Crystal & Symmetry & System & Theory & Remark & Result & measured \\
\hline
Lu2ScCuO6 & P-1, triclinic & - & PBEsol & doubtful: two programs disagree under PBEsol & median energy of the optical transitions 3.790 eV & - \\
Hg4Mg2SeTe5 & Cm & - & HSE06 & - & calculated smallest direct gap 0.731 eV & - \\
Hf2Pt2Co2ZnGa & P-4m2, tetragonal & at 6 GPa & PBEsol & - & change in volume -3.459 % & - \\
ordered SnS0.75Se0.25 & Amm2, orthorhombic & - & rev-vdW-DF2 & - & calculated band gap 0.32 eV & SnS0.75Se0.25 (alloy, orthorhombic, Pnma): smallest direct gap 1.2 eV (film, UV-Vis transmission) \\
Hf4Ru3Zn & P4/mmm & at 8 GPa & LDA & - & density of states within about 0.2 eV of the Fermi level 0.274 states/eV per atom & - \\
C5H5F3GaN & P21/c & - & HSE06+D3(BJ) & - & calculated band gap 4.79 eV & - \\
wurtzite MnTe & P63mc & - & LAK & not the ground state & largest spin moment on one atom 4.449 μB & MnTe (NiAs type, P63/mmc): ordered moment 5 μB (for Mn) \\
Zr4ZnSnC2 & P-6m2 & - & PBEsol & - & density of states within about 0.2 eV of the Fermi level 0.582 states/eV per atom & - \\
Zr4N2O5 & I4cm, tetragonal & -2% biaxial strain in the (110) plane & PBEsol & - & calculated smallest direct gap 2.386 eV & - \\
Ti2SiGe & Pmmm & +4.5% shear strain between [001] and [100] & PBEsol & - & density of states within about 0.2 eV of the Fermi level 0.604 states/eV per atom; mean Fermi velocity 3.621 10⁵ m/s; energy relative to the unstrained cell 6.013 meV/atom; shear stress 2.875 GPa & - \\
Au3Ag4Co2In3 & P3m1, trigonal & - & SevenNet-l3i5 (machine-learned potential) & - & formation energy 0.16 eV per atom & - \\
MnFeCoNi9 & P4mm, tetragonal & - & r2SCAN & doubtful: it includes the strain energy of another functional's geometry & formation energy -0.11 eV per atom & - \\